Simulation summary

- K2S3 (space group Cmc21), +0.8% uniaxial strain along [100]: DFT (PBEsol) computed smallest direct gap 1.334 eV
- Ag2CuSbS4 (space group I-42m): LAK computed smallest direct gap 0.256 eV
- C14H20CuF12N2O2 (space group P2/c): HSE06+D3 net moment 0.0 μB/atom
- CuHg2GaSe3S (space group Cm): DFT (r2SCAN) energy of formation -0.4 eV/atom
- GeCl3F3Si (space group C2/m), at 1 GPa: DFT-LDA computed smallest direct gap 4.704 eV
- RhCoZr2 (space group Cmmm): PBEsol+DMFT largest lasting moment of a d shell in the paramagnet 0.374 μB, largest instantaneous moment of a d shell 1.490 μB, mass enhancement of the quasiparticles 1.304
- Ni3Al3Co2 (space group Pm): r2SCAN+rVV10 density of states within about 0.2 eV of the Fermi level 0.515 states/eV per atom, spin polarisation near the Fermi level -26.41 %, largest spin moment on one atom 1.320 μB
- KNCO (space group R3m): DFT (PBEsol) static permittivity 4
- W2BiNaSe8 (space group C2/m): PET-MAD-S 1.6 (machine-learned potential) volume 26 Å³/atom
- Ag6Si2O7 (space group P2/c): PET-MAD-S 1.6 (machine-learned potential) volume 13 Å³/atom; vs experiment: volume = 13.57 Å³/atom (diffraction)
- GeHBr3 (space group P63): r2SCAN+D3(BJ) (remark: without LO-TO splitting) top optical phonon 2203 cm-1
- NbSe2 (space group Pa-3): DFT-LDA energy of formation -0.5 eV/atom
- In2AlN3 (space group P3m1), +0.5% uniaxial strain along [0001]: PET-MAD-S 1.6 (machine-learned potential) volume 14 Å³/atom
- SrCaS2O8 (space group R-3): PBEsol+D3(BJ) (remark: doubtful: it includes the strain energy of another functional's geometry) energy of formation -2.3 eV/atom
- GaSc3In2N6 (space group Pm): LAK energy of formation -1.0 eV/atom
- SnPb4Se2Te3 (space group Imm2), +4.5% biaxial strain in the (010) plane: hybrid DFT (HSE06) computed band gap 1.0 eV
- TaHfZr2C2N2 (space group C2/m): DFT (r2SCAN) density of states within about 0.4 eV of the Fermi level 0.282 states/eV per atom
- HgGaCl4 (space group P-1), at 2 GPa: rev-vdW-DF2 volume 24 Å³/atom
- antiperovskite Ba3SnO (space group Pm-3m), -1.5% uniaxial strain along [001]: DFT (r2SCAN) density 5.605 g/cm³, mean distance to the nearest neighbour 2.942 Å, shortest distance from Ba to its first shell of neighbours 2.691 Å, longest distance from Ba to its first shell of neighbours 2.743 Å, mean transverse strain 0.372 %
- NiAs-type BaO (space group P63/mmc), on the lattice of RaO: MS0 hole mass (harmonic mean over directions) 0.937 m_e, median energy of the optical transitions 7.556 eV
- Fe4WNbTi6 (space group I4/mmm): DFT-LDA computed band gap 0.0 eV
- tetragonal SrTiO3 (space group I4/mcm), -3% biaxial strain in the (001) plane: DFT (PBEsol) lowest optical phonon at the zone centre (negative if imaginary) -172.4 cm⁻¹, mean electronic relative permittivity 6.345, long-wavelength refractive index (mean over directions) 2.519, birefringence (extraordinary less ordinary index) -0.038; vs experiment: unstrained SrTiO3 (cubic perovskite, Pm-3m): electronic permittivity = 5.1 (single crystal, ellipsometry), refractive index = 2.38 (single crystal, n0); unstrained SrTiO3 (phase not stated): size of the birefringence = 0.001 (single crystal, 99% 18O-substituted, ferroelectric, approximate low-temperature maximum, zero field, rotating analyzer)
- Al2Cu3Ti3Ni2 (space group Pm): DFT (PBEsol) (remark: doubtful: it relaxed to a cell whose proportions differ from the given one's by over 8%) density of states within about 0.2 eV of the Fermi level 0.965 states/eV per atom, spin polarisation near the Fermi level 0.75 %, largest spin moment on one atom 0.262 μB
- MgPbSrH6 (space group P3m1): mBJ median energy of the optical transitions 5.483 eV